Computed values

A sheet of 2H-SnS2 (space group P-3m1) (4 layers) was studied in HSE06@PBE, where its EA equals 5.0 eV. Experiment gives SnS2 (P-3m1) an electron affinity of 4.2 eV.
zinc-blende silicon carbide(110) (hydrogen-terminated film, 6.1 Å thick) was studied in PBE0@PBE, where its EA equals 2.1 eV.
The (10-10) surface of LuF3 (space group P-3m1) (6.6 Å film) was studied in HSE06@PBE, where its EA equals 1.6 eV.
A sheet of gamma-gallium selenide (3 monolayers) was studied in PBE+D3(BJ) (remark: doubtful), where its EA equals 4.0 eV. When GaSe (phase not stated) is measured, the electron affinity is 3.35 eV.
zinc-blende cadmium telluride(110) (slab thickness = 9.1 Å) was studied in PBEsol, where its EA equals 3.8 eV. As measured, CdTe (F-43m) has an electron affinity of 4.28 eV (p-type).
W2CO(11-20) (space group P3m1) (slab thickness = 7.3 Å) was studied in PBE, where its EA equals 4.5 eV.
Within HSE06@PBE, a sheet of alpha-germanium selenide (2 monolayers) is found to have an EA of 3.3 eV. Experimentally, GeSe (Pnma) has an electron affinity of 4.27 eV (ionisation energy less the band gap).
Within PBEsol+D3(BJ), cubic boron arsenide(110) (space group F-43m) (slab thickness = 20.4 Å) is found to have an EA of 4.8 eV.
A sheet of SnSSe (space group P63mc) (2 monolayers) was studied in LDA (remark: doubtful), where its EA equals 5.7 eV.
Within HSE06, zinc-blende boron phosphide(110) (slab thickness = 9.6 Å) is found to have an EA of 4.8 eV.
Ga2NAs(11-20) (space group R3m) (slab thickness = 3.6 Å) was studied in LDA, where its EA equals 3.5 eV.
Within PBE, MnCdSeTe(11-20) (space group R3m) (slab thickness = 8.7 Å) (remark: not the ground state) is found to have an EA of 4.1 eV.
A sheet of PbSrPI (space group R3m) (1 monolayer) was studied in LDA (remark: doubtful), where its EA equals 5.2 eV.
chalcopyrite copper gallium sulfide(110) (slab thickness = 5.7 Å) was studied in PBE, where its EA equals 4.5 eV.
Within PBE, the (11-20) surface plane of Y2O2Se (yttrium oxyselenide) (space group P-3m1) (slab thickness = 5.8 Å) is found to have an EA of 2.4 eV.
AuAgS(100) (space group Cmcm) (slab thickness = 8.9 Å) was studied in PBEsol, where its EA equals 4.4 eV.